Calculated properties

compound	symmetry	theory	theoretical widest gap near the Fermi level [eV]	theoretical gap between filled and empty levels [eV]	experiment
RbCu$_2$VS$_4$	Ama2	LDA	1.081	1.081	band gap = 1.45 eV (optical measurement)